First-principles data

At the DFT (LDA) level, GaBAsSb [R3m, #160] shows a formation energy of 0.1 eV atom⁻¹.
At the DFT-PBEsol level, ordered Ga0.5Al0.5P [P3m1, #156] (-1% uniaxial strain parallel to [0001]) shows a volume per atom of 20 A^3/atom.
When unstrained BAs (zincblende, F-43m) is measured, the band gap is 1.83 eV (single crystal, UV-Vis transmission). According to HSE06@PBE, cubic BAs (+0.8% uniaxial strain parallel to [001]) has a calculated energy gap of 1.8 eV.
According to PET-OMAD-S (machine-learned potential), GaSbBP3 [P3m1, #156] has a volume per atom of 19 A^3/atom.
Experiment gives RuAl (Pm-3m) a formation enthalpy of -120 kJ/mol. According to PET-MAD-S 1.6 (machine-learned potential), RuAl [P-6m2, #187] has a formation energy of -0.4 eV atom⁻¹.
In the lab, BP (F-43m) at ambient pressure shows a bulk modulus of 172 GPa. At the DFT-PBE level, zinc-blende BP (pressure: 20 GPa) shows a bulk modulus B of 233 GPa.
At the DFT-PBEsol level, chalcopyrite AgAlS2 shows a C33 of 88.60 GPa, a C44 of 25.64 GPa, a Poisson's ratio from the Hill-averaged bulk and shear moduli of 0.370, a polycrystalline P-wave velocity of 5.073 km/s, a shear sound speed (polycrystalline) of 2.301 km/s and a Debye temperature (elastic) of 281.4 K.
At the r2SCAN+rVV10 level, YB2 [P6/mmm, #191] (with the lattice vectors of ScB2) shows a mean density of states in a window of roughly ±0.2 eV centred on EF of 0.342 states/eV per atom and a mean carrier speed at the Fermi energy of 5.639 10⁵ m/s.
At the DFT-PBEsol level, Ag2HgI4 [P-42m, #111] shows a lowest optical-branch frequency at the BZ center (negative for an imaginary mode) of 24.79 cm⁻¹.
At the CHGNet 0.3.0 (machine-learned potential) level, rock-salt ScN [Fm-3m, #225] (-3.6% biaxial (001) strain at constant perpendicular cell length) shows an energy relative to the unstrained structure of 37.12 meV/atom and a mean biaxial stress (tension positive) of -17.35 GPa.
According to vdW-DF2, fcc K has a mean density of states in a window of roughly ±0.2 eV centred on EF of 0.703 states/eV per atom, a mean carrier speed at the Fermi energy of 8.295 10⁵ m/s, a C11 of 4.66 GPa, a C12 of 6.33 GPa and a C44 of 3.63 GPa.
At the DFT-PBEsol level, ordered Mg0.5Zn0.5Te [P-4m2, #115] ((001) plane strained biaxially by -4.5%) shows a unit cell dimension a of 4.200 Å, a c-axis lattice parameter of 6.641 Å, a ρ of 4.889 g/cm³, an average distance from each atom to its closest neighbor of 2.645 Å, a shortest bond length from Mg to its first coordination sphere of 2.745 Å and a distance from Mg to its farthest first-shell neighbor of 2.745 Å.
At the DFT-PBEsol level, CdZn2S3 [I-4m2, #119] shows a bulk modulus B of 72 GPa.
According to DFT-PBEsol, WGeSi [I4mm, #107] has a lowest optical-branch frequency at the BZ center (negative for an imaginary mode) of 186.0 cm⁻¹, a 300 K lattice-scattering resistivity in the basal plane of 19.15 uOhm cm, a c-axis ρe-ph at room temperature of 11.15 uOhm cm, a λep of 0.110 and a mean free path of electrons at room temperature of 28.33 nm.
According to PET-OMAD-S (machine-learned potential), TaW3 [Cmmm, #65] has a G_Hill of 97.64 GPa, a VRH Young's modulus of 260.6 GPa, a Poisson's ratio from the Hill-averaged bulk and shear moduli of 0.334, a polycrystalline P-wave velocity of 4.561 km/s, a shear sound speed (polycrystalline) of 2.275 km/s and a Debye temperature (elastic) of 300.9 K.
As measured, W (Im-3m) has a plasma energy of 6.41 eV (Drude fit by eye to infrared optical constants). As measured, W (Im-3m) has a product of resistivity and mean free path of 10.1 10⁻¹⁶ Ω m² (film, by Fuchs' model, Fuchs-Sondheimer fit of resistivity against thickness). According to DFT-PBEsol, body-centered cubic W has a mean density of states in a window of roughly ±0.2 eV centred on EF of 0.456 states/eV per atom, a mean carrier speed at the Fermi energy of 8.199 10⁵ m/s, an isotropically averaged Drude plasma energy of 7.771 eV and a product of resistivity and electron mean free path, averaged over directions of 7.949 10⁻¹⁶ Ω m².
When CaPt5 (P6/mmm) is measured, a = 5.322, c = 4.368 Å (Cu5Ca type). At the DFT-PBEsol level, CaPt5 [P6/mmm, #191] shows a ρ of 15.77 g/cm³, an average distance from each atom to its closest neighbor of 2.729 Å, a unit cell dimension a of 5.311 Å, a c-axis lattice parameter of 4.376 Å and a Pt-site bond distance averaged over the first neighbor shell of 2.666 Å.
As measured, TiAl (phase not stated) has a resistivity of 48.5 μΩ cm (fused sample). According to DFT-PBEsol, gamma TiAl has a lowest optical-branch frequency at the BZ center (negative for an imaginary mode) of 270.4 cm⁻¹, a 300 K lattice-scattering resistivity in the basal plane of 16.74 uOhm cm, a c-axis ρe-ph at room temperature of 31.46 uOhm cm, a λep of 0.439 and a mean free path of electrons at room temperature of 5.095 nm.
According to PET-OMAD-S (machine-learned potential), ordered Cd0.75Hg0.25Te [P-43m, #215] has a bulk modulus B of 40 GPa.
According to DFT-PBEsol, MgZnSe2 [P63mc] has a static relative permittivity of 9.
According to DFT-PBEsol, Ga2AlAs3 [I-4m2, #119] (+1.5% uniaxial strain parallel to [100]) has a lowest optical-branch frequency at the BZ center (negative for an imaginary mode) of 71.11 cm⁻¹, a κl,avg (300 K) of 28.20 W m⁻¹ K⁻¹, a κ_lat ⊥ c at room temperature of 31.69 W m⁻¹ K⁻¹ and a direction-averaged lattice contribution to the thermal conductivity at room temperature with every element isotopically pure of 28.58 W m⁻¹ K⁻¹.
At the PBE+D4 level, β-LiAl [Fd-3m] (+3% uniaxial strain along [111], other dimensions held) shows a mean density of states in a window of roughly ±0.2 eV centred on EF of 0.176 states/eV per atom, a mean carrier speed at the Fermi energy of 5.748 10⁵ m/s, an energy relative to the unstrained structure of 4.949 meV/atom and an applied uniaxial stress (σ > 0 for tension) of 3.423 GPa.
At the PBE+D3(BJ) level, wurtzite AlN [P63mc] shows a mh* (harmonic average over directions) of 0.666 mₑ.
In the lab, unstrained Ir (Fm-3m) shows a volume of 14.15 Å³/atom (diffraction). According to optB86b-vdW, fcc Ir [Fm-3m, #225] ((001) plane strained biaxially by -1.5%) has a volume per atom of 14 A^3/atom.